First-principles data

YCoPdGe2 (I-4m2); r2SCAN meta-GGA; largest sphere-integrated spin magnetic moment 1.56 μB
FeRuTi4 (Amm2, no. 38); r2SCAN meta-GGA; largest sphere-integrated spin magnetic moment 1.26 μB
Fe2PdRh6 (C2/m, no. 12); r2SCAN meta-GGA; largest sphere-integrated spin magnetic moment 3.36 μB
Bi3S8Tl3U (R-3m, no. 166); r²SCAN+rVV10; largest sphere-integrated spin magnetic moment 1.92 μB
CePu2N4 (Fd-3m); r2SCAN meta-GGA; largest sphere-integrated spin magnetic moment 3.54 μB
FeNaO8W2 (P2/c, no. 13); r²SCAN+U; largest sphere-integrated spin magnetic moment 3.96 μB; vs expt.: ordered moment 4.5 μB (single crystal, for Fe, 1.6 K, single-crystal neutron diffraction)
Li7S6U (R3, no. 146); r2SCAN meta-GGA; largest sphere-integrated spin magnetic moment 1.18 μB
Na2MnZr2S6 (C2/m); r2SCAN meta-GGA; largest sphere-integrated spin magnetic moment 4.35 μB
Ir4La2NiSb3 (P-4m2, no. 115); r2SCAN meta-GGA; largest sphere-integrated spin magnetic moment 0.71 μB
In3Ti7 (C2/m, no. 12); r2SCAN meta-GGA; largest sphere-integrated spin magnetic moment 0.97 μB
FrNiO8Se2 (P-1, no. 2); r²SCAN+U; largest sphere-integrated spin magnetic moment 1.12 μB
Gd2Mo4O15 (P-1, no. 2); r2SCAN meta-GGA; largest sphere-integrated spin magnetic moment 6.88 μB